LiCo₄PBi₂ (P4/mmm) / PET-OMat-S (machine-learned potential) (remark: without LO-TO splitting) / highest zone-center phonon frequency 413 cm-1
RbNaH₂O₂ (Pm), -1% strain applied along the [001] axis / DFT (PBEsol) (remark: without LO-TO splitting) / highest zone-center phonon frequency 3716 cm-1
GeSiO₄ (Cmmm), -1.5% strain applied along the [100] axis / DFT (PBEsol) (remark: without LO-TO splitting) / highest zone-center phonon frequency 889 cm-1
HfTiS4 (P-3m1), +1.2% uniaxial strain along [0001] / PBE+D3(BJ) (remark: without LO-TO splitting) / highest zone-center phonon frequency 358 cm-1
CoPtB (Ima2) / MACE-MPA-0 (machine-learned potential) (remark: without LO-TO splitting) / highest zone-center phonon frequency 451 cm-1
sphalerite zinc monoselenide / DFT (PBEsol) (remark: without LO-TO splitting) / highest zone-center phonon frequency 210 cm-1; vs measured: highest zone-centre phonon 205 cm⁻¹ (zinc blende, powder, 300 K, Raman scattering)
HgZnTe2 (P3m1) / MACE-MPA-0+D3(BJ) (machine-learned potential) (remark: without LO-TO splitting) / highest zone-center phonon frequency 168 cm-1
FeAu3 (Pm-3m) / DFT (PBEsol) (remark: not the ground state; without LO-TO splitting) / highest zone-center phonon frequency 166 cm-1
MgZn3O4 (P3m1), -2.4% biaxial strain in the (11-20) plane / rigid-ion Morse (force field) (remark: without LO-TO splitting) / highest zone-center phonon frequency 681 cm-1
AgAl (P213) / EAM (force field) (remark: without LO-TO splitting) / highest zone-center phonon frequency 263 cm-1
NaSrP (P6̄2m), +0.5% biaxial strain parallel to (0001) / DFT (PBE) (remark: without LO-TO splitting) / highest zone-center phonon frequency 235 cm-1
LuPdZnAl (F-43m) / PW91 (remark: without LO-TO splitting) / highest zone-center phonon frequency 217 cm-1
arsenic(III) selenide (As₂Se₃), free-standing 2D crystal, uniaxial strain ε_xx = +1.6%, x ∥ shortest lattice vector / DFT (PBEsol) (remark: without LO-TO splitting) / highest zone-center phonon frequency 289 cm-1
TiSn₂S₃Se₃ (P3m1) / PET-OMat-S+D3(BJ) (machine-learned potential) (remark: without LO-TO splitting) / highest zone-center phonon frequency 335 cm-1
RbSbF6 (R-3), on the lattice of RbAsF6 / DFT (PBEsol) (remark: without LO-TO splitting) / highest zone-center phonon frequency 618 cm-1
TaWC2 (P4/mmm), +2.4% biaxial strain in the (001) plane / DFT (PBEsol) (remark: without LO-TO splitting) / highest zone-center phonon frequency 653 cm-1